Calculated properties

DFT-PBEsol predicts that HgZnSTe (R3m) has a C44 of 17.25 GPa, a Poisson's ratio (Voigt–Reuss–Hill average) of 0.334, a polycrystalline longitudinal elastic wave velocity v_l of 3.513 km/s, an aggregate shear-wave velocity V_S of 1.754 km/s and a θ_D from the mean sound velocity of 196.3 K. MACE-MPA-0 (machine-learned potential) predicts that Al2RhIr (#123) has a C44 of 125.3 GPa, a Poisson's ratio (Voigt–Reuss–Hill average) of 0.299, a polycrystalline longitudinal elastic wave velocity v_l of 5.901 km/s, an aggregate shear-wave velocity V_S of 3.159 km/s and a θ_D from the mean sound velocity of 440.4 K. DFT-PBEsol predicts that cubic sodium antimonide has a C44 of 26.35 GPa and a Poisson's ratio (Voigt–Reuss–Hill average) of 0.279. DFT-PBEsol predicts that ordered Ge0.75Si0.25 (#115) ((001) in-plane biaxial strain of +1.5%) has a C44 of 64.11 GPa, a strain energy per atom of 4.108 meV per atom, a mean in-plane stress σ_∥ (positive = tensile) of 1.979 GPa, a Poisson's ratio (Voigt–Reuss–Hill average) of 0.198, a polycrystalline longitudinal elastic wave velocity v_l of 5.493 km/s and an aggregate shear-wave velocity V_S of 3.372 km/s. SevenNet-l3i5 (machine-learned potential) predicts that NbTi2CN2 (#107) has a C44 of 128.4 GPa, a Poisson's ratio (Voigt–Reuss–Hill average) of 0.262, a polycrystalline longitudinal elastic wave velocity v_l of 8.680 km/s, an aggregate shear-wave velocity V_S of 4.926 km/s and a θ_D from the mean sound velocity of 750.0 K. DFT-r2SCAN predicts that Na (Im-3m) has a C44 of 6.30 GPa, a ħω_p (directional average) of 6.102 eV, a bulk resistivity × MFP, directional mean of 14.36 10⁻¹⁶ Ω m² and a Poisson's ratio (Voigt–Reuss–Hill average) of 0.335. Experimentally, it has a C44 of 4.34 GPa (bcc, single crystal, 299 K), a plasma energy of 5.7 eV (Drude fit to optical data) and a Poisson's ratio of 0.342 (bcc). PET-OMAD-S (machine-learned potential) gives InCsSe2 (#140) a C44 of 8.76 GPa, a Poisson's ratio (Voigt–Reuss–Hill average) of 0.258, a polycrystalline longitudinal elastic wave velocity v_l of 2.562 km/s, an aggregate shear-wave velocity V_S of 1.463 km/s and a θ_D from the mean sound velocity of 152.1 K. DFT-PBEsol predicts that ZnSr2N2 (#139) has a C44 of 22.30 GPa, a highest phonon frequency at q = 0 for the cell used in the calculation of 662.7 cm-1, a Poisson's ratio (Voigt–Reuss–Hill average) of 0.279, a polycrystalline longitudinal elastic wave velocity v_l of 5.050 km/s, an aggregate shear-wave velocity V_S of 2.796 km/s and a θ_D from the mean sound velocity of 349.9 K.